Calculated properties

Q: What does HSE06 give for CaScAu$_2$Ga$_2$ (space group P$\bar{3}$m1)?
A: The volume is 20.4 Å³/atom.

Q: What does r2SCAN give for pseudowollastonite-type strontium metasilicate (+2.4% equibiaxial strain in (001))?
A: The volume is 15.3 Å³/atom.
Experiment gives unstrained SrSiO3 (C2/c) a volume of 14.87 Å³/atom (293 K, diffraction).

Task: estimate the HSE06 result for Fr$_2$NbSeCl$_5$ (space group I4mm) (under uniaxial strain of -3% in the [001] direction).
Answer: computed smallest direct gap 2.748 eV

Task: estimate the PET-MAD-S 1.6 (machine-learned potential) result for Cu$_2$HgGeTeS$_2$Se (space group Cm).
Answer: volume 22.8 Å³/atom

Q: What does PBEsol give for Pd2InAl (space group Fm-3m)?
A: The volume is 15.7 Å³/atom.

Task: estimate the evGW@r2SCAN result for Li$_2$NaTaS$_4$ (space group P$\bar{4}$2m).
Answer: computed band gap 6.54 eV

Task: estimate the evGW0@PBEsol result for MgCdZnSe$_3$ (space group R3m).
Answer: computed band gap 2.20 eV

Task: estimate the PBEsol result for ordered Rb$_{1.5}$K$_{0.5}$S (space group P$\bar{4}$m2).
Answer: elastic constant C13 11.07 GPa, elastic constant C33 32.29 GPa, elastic constant C44 6.89 GPa, Poisson's ratio (Hill average) 0.303, longitudinal speed of sound in a polycrystal 3.276 km/s and transverse speed of sound in a polycrystal 1.741 km/s

Q: What does HSE06 give for NbTa2W3 (space group P-3m1) (remark: doubtful: it includes the strain energy of another functional's geometry)?
A: The formation energy is -0.05 eV/atom.

Q: What does AFQMC give for CaO (space group F-43m)?
A: The volume is 17.9 Å³/atom.
In experiments on CaO (Fm-3m), the volume is 13.92 Å³/atom (298 K, diffraction).

Task: estimate the r2SCAN result for MgZrPdZn (space group F$\bar{4}$3m).
Answer: volume 17.3 Å³/atom

Task: estimate the LDA result for MoRu$_3$Al$_2$ (space group Cmmm) (remark: doubtful: it includes the strain energy of another functional's geometry).
Answer: formation energy -0.46 eV/atom

Task: estimate the r2SCAN result for BSi$_2$P (space group I$\bar{4}$2d) (under uniaxial strain of +2.4% in the [100] direction).
Answer: lattice constant c 9.805 Å, density 2.646 g/cm³, mean distance to the nearest neighbour 2.092 Å, shortest distance from Si to its first shell of neighbours 2.022 Å, longest distance from Si to its first shell of neighbours 2.024 Å and mean transverse strain -0.522 %

Q: What does PBEsol give for Ga3AlPN3 (space group Pm) (+1.6% uniaxial strain along [100])?
A: The energy relative to the unstrained cell is 2.847 meV/atom and the uniaxial stress, positive in tension is 4.373 GPa.

Q: What does MACE-MPA-0 (machine-learned potential) give for Ag2AlGaS3Te (space group P1)?
A: The shear modulus (Hill average) is 16.15 GPa, the Young's modulus (Hill average) is 43.48 GPa, the highest zone-centre vibration of the computed cell is 389.3 cm⁻¹, the energy of mixing from Ag2Al2S3Te and Ag2Ga2S3Te in the C2 structure is -1.124 meV/atom, the Poisson's ratio (Hill average) is 0.346 and the longitudinal speed of sound in a polycrystal is 3.864 km/s.

Q: What does PBEsol give for Ag$_2$Pd$_3$Zn (space group P4/mmm)?
A: The elastic constant C33 is 178.0 GPa, the elastic constant C44 is 89.04 GPa, the Drude plasma energy (mean over directions) is 6.366 eV, the Drude plasma energy (in the basal plane) is 6.495 eV, the Drude plasma energy (along c) is 6.099 eV and the resistivity times mean free path, ρλ (mean over directions) is 10.97 10⁻¹⁶ Ω m².